Computed values

Q: What does PBE give for rock-salt NbC(001) surface (17.8 Å thick film)?
A: The D(E) averaged from about 0.2 eV below to about 0.2 eV above EF is 0.379 states/eV per atom.

Task: estimate the r2SCAN result for hexagonal TiMoN₂ (titanium molybdenum nitride) (space group P6̄m2).
Answer: D(E) averaged from about 0.2 eV below to about 0.2 eV above EF 0.399 states/eV per atom and average vF 4.667 10⁵ m/s

Q: What does PBEsol give for the (100) surface of ThFe2CSi (space group Cmcm) (7.7 Å film)?
A: The D(E) averaged from about 0.2 eV below to about 0.2 eV above EF is 0.848 states/eV per atom, the spin polarization around the Fermi energy is -26.86 % and the largest on-site spin moment is 1.040 Bohr magnetons.

Q: What does PBEsol give for the (101̄0) face of rhombohedral CuZn intermetallic (space group R3̄m) (6.0 Å thick film) (remark: doubtful)?
A: The D(E) averaged from about 0.2 eV below to about 0.2 eV above EF is 0.349 states/eV per atom.

Q: What does MS2 give for a sheet of 3R-NbS2 (space group R3m) (3 layers)?
A: The D(E) averaged from about 0.2 eV below to about 0.2 eV above EF is 0.842 states/eV per atom.

Task: estimate the r2SCAN result for TaMn₂ Laves phase(101̄0) surface (12.3 Å thick film) (remark: doubtful).
Answer: D(E) averaged from about 0.2 eV below to about 0.2 eV above EF 1.322 states/eV per atom

Task: estimate the r2SCAN result for α-Ta(111) surface (13.3 Å thick film).
Answer: D(E) averaged from about 0.2 eV below to about 0.2 eV above EF 1.248 states/eV per atom

Q: What does PBEsol give for hexagonal GeTe(101̄0) surface (space group P6₃/mmc) (18.4 Å thick film) (remark: doubtful)?
A: The D(E) averaged from about 0.2 eV below to about 0.2 eV above EF is 0.176 states/eV per atom.

Task: estimate the PBEsol result for the (100) face of monoclinic Fe₄Ni intermetallic (space group C2/m) (5.7 Å thick film).
Answer: D(E) averaged from about 0.2 eV below to about 0.2 eV above EF 1.074 states/eV per atom, spin polarization around the Fermi energy -57.99 % and largest on-site spin moment 2.785 Bohr magnetons

Q: What does BLYP give for NaCl-type ScS(110) surface (7.3 Å thick film)?
A: The D(E) averaged from about 0.2 eV below to about 0.2 eV above EF is 0.706 states/eV per atom.

Task: estimate the PBEsol result for cubic Ni₂AuBi intermetallic (space group Fm3̄m).
Answer: D(E) averaged from about 0.2 eV below to about 0.2 eV above EF 0.540 states/eV per atom and average vF 5.282 10⁵ m/s

Q: What does PBE give for rhombohedral ordered GaAs₀.₅Sb₀.₅ (space group R3m) (remark: doubtful)?
A: The D(E) averaged from about 0.2 eV below to about 0.2 eV above EF is 0.028 states/eV per atom.

Q: What does PBEsol give for trigonal PtAuSn₂ intermetallic (space group P3̄m1)?
A: The D(E) averaged from about 0.2 eV below to about 0.2 eV above EF is 0.469 states/eV per atom and the average vF is 7.269 10⁵ m/s.

Task: estimate the PBEsol result for monoclinic Ge₅C₃ (space group Cm).
Answer: D(E) averaged from about 0.2 eV below to about 0.2 eV above EF 0.122 states/eV per atom

Q: What does PBEsol give for the (100) face of tetragonal NbRuAl₂ intermetallic (space group I4̄m2) (5.9 Å thick film)?
A: The D(E) averaged from about 0.2 eV below to about 0.2 eV above EF is 0.588 states/eV per atom.

Task: estimate the r2SCAN result for CoNiSi2 (space group Pmn21).
Answer: D(E) averaged from about 0.2 eV below to about 0.2 eV above EF 0.294 states/eV per atom

Q: What does PBEsol give for the (0001) face of rhombohedral Mn₃Fe₄ intermetallic (space group R3̄m) (5.6 Å thick film) (remark: doubtful)?
A: The D(E) averaged from about 0.2 eV below to about 0.2 eV above EF is 1.058 states/eV per atom, the spin polarization around the Fermi energy is -2.26 % and the largest on-site spin moment is 2.670 Bohr magnetons.

Q: What does rSCAN give for a (10-11) film of Li3Al2 (about 11 Å thick ({411} on the underlying cubic axes), with Cd for the outermost Li)?
A: The D(E) averaged from about 0.2 eV below to about 0.2 eV above EF is 0.220 states/eV per atom.

Task: estimate the PBE result for the (100) surface of VMnP (space group P4/nmm) (3.5 Å film).
Answer: D(E) averaged from about 0.2 eV below to about 0.2 eV above EF 1.155 states/eV per atom, spin polarization around the Fermi energy -13.40 % and largest on-site spin moment 3.258 Bohr magnetons

Task: estimate the r2SCAN result for the (110) face of monoclinic FeNiP₄ (iron nickel phosphide) (space group P2/m) (5.0 Å thick film) (remark: doubtful).
Answer: D(E) averaged from about 0.2 eV below to about 0.2 eV above EF 0.349 states/eV per atom

Q: What does PBEsol give for FeAl (space group Pm-3m)?
A: The D(E) averaged from about 0.2 eV below to about 0.2 eV above EF is 1.071 states/eV per atom, the average vF is 3.213 10⁵ m/s, the spin polarization around the Fermi energy is -72.64 % and the largest on-site spin moment is 0.734 Bohr magnetons.
In experiments on FeAl (Pm-3m), the ordered moment is 0 μB (for Fe).

Task: estimate the PBE result for the (010) face of orthorhombic Fe₃Co intermetallic (space group Cmmm) (4.0 Å thick film).
Answer: D(E) averaged from about 0.2 eV below to about 0.2 eV above EF 1.010 states/eV per atom, spin polarization around the Fermi energy -56.11 % and largest on-site spin moment 2.733 Bohr magnetons

Q: What does PBE give for monoclinic RuNiGe₂ (ruthenium nickel germanide) (space group P2₁) (remark: doubtful)?
A: The D(E) averaged from about 0.2 eV below to about 0.2 eV above EF is 0.196 states/eV per atom.

Task: estimate the PBEsol result for hexagonal MoSiC₂(112̄0) surface (space group P6₃mc) (4.6 Å thick film).
Answer: D(E) averaged from about 0.2 eV below to about 0.2 eV above EF 0.324 states/eV per atom